According to DFT (r2SCAN), NbCo₄Al₃ [I4/mmm, no. 139] (under biaxial strain of -1% in the (001) plane) has a N(E) within ~0.2 eV of EF of 0.261 states/eV per atom, a degree of spin polarisation around EF of 53.31 %, a maximum atom-resolved spin moment of 0.744 μ_B, a total energy per atom referenced to zero strain of 2.762 meV atom⁻¹ and an average of the two in-plane principal stresses (tension taken as positive) of -3.421 GPa.

At the DFT (r2SCAN) level, La₂FeIr₄Ga₃ [P-4m2, no. 115] (remark: not the ground state; without LO-TO splitting) shows an ω_max(Γ) of 244 cm⁻¹.

According to DFT-PBEsol, KGaOSe [Pmm2, no. 25] has a volume per atom of 22.1 Å3/atom.

At the DFT (r2SCAN) level, ScNbO₄ [I4₁/a, no. 88] shows a volume per atom of 11.0 Å3/atom.

According to DFT-PBEsol, SnSi₆CGe₆ [R3m, no. 160] has a volume per atom of 20.6 Å3/atom.

At the rev-vdW-DF2 level, CdI2-type VTe₂ (+3% (0001) biaxial strain, out-of-plane dimension fixed) shows a N(E) within ~0.2 eV of EF of 0.885 states/eV per atom, a ⟨vF⟩ of 1.930 10⁵ m/s, a degree of spin polarisation around EF of 62.21 %, a maximum atom-resolved spin moment of 1.237 μ_B, an orbital moment m_orb of the most strongly magnetic element of -0.025 μ_B and a total energy per atom referenced to zero strain of 9.611 meV atom⁻¹.

According to DFT-PBEsol, Ta3NbSi2 [Cmcm] has a volume per atom of 15.9 Å3/atom.

According to MN15-L, ZrTa₂Fe₃ [P4/mmm, no. 123] (under biaxial strain of +1.2% in the (001) plane) has a N(E) within ~0.2 eV of EF of 0.685 states/eV per atom, a degree of spin polarisation around EF of 11.95 % and a maximum atom-resolved spin moment of 2.503 μ_B.

Experimentally, unstrained AgCuS (Cmcm) has a volume of 18.00 Å³/atom (diffraction). At the SevenNet-0 (machine-learned potential) level, AgCuS [Cmcm, no. 63] (under biaxial strain of -3% in the (001) plane) shows a volume per atom of 19.0 Å3/atom.

At the PBEsol+DMFT level, Cs4CrGeBr12 [R-3m] (+1.5% uniaxial strain along [0001]) shows a largest screened d-shell local moment in the paramagnetic phase of 2.477 μ_B and a maximum instantaneous local moment of a d shell of 2.829 μ_B.

At the PET-MAD-S 1.6 (machine-learned potential) level, Y4AsN2Se [P2/m] shows a ΔEf of -1.87 eV atom⁻¹.

According to mBJ, Na₂CaBe₂F₈ [R-3m, no. 166] (remark: doubtful) has a directionally averaged hole effective mass (harmonic mean) of 6.707 m_0.

According to DFT (r2SCAN), Co₂PtAl₄ [R-3m, no. 166] has a ΔEf of -0.60 eV atom⁻¹.

According to PET-OMat-S (machine-learned potential), NaYIn₂I₆ [R3, no. 146] has a Hill-averaged shear modulus GH of 4.39 GPa, a VRH Young's modulus of 11.67 GPa, a c11 of 18.66 GPa, a c12 of 10.40 GPa, a c13 of 8.23 GPa and a c33 of 13.41 GPa.

According to DFT (r2SCAN), AgScInAl [Pmmm, no. 47] (under uniaxial strain of +1.5% in the [010] direction) has a calculated energy band gap of 0.00 eV.

According to DFT (r2SCAN), D019 Ni₃In (FM spin arrangement) has a N(E) within ~0.2 eV of EF of 0.834 states/eV per atom, a degree of spin polarisation around EF of -60.77 % and a maximum atom-resolved spin moment of 0.338 μ_B.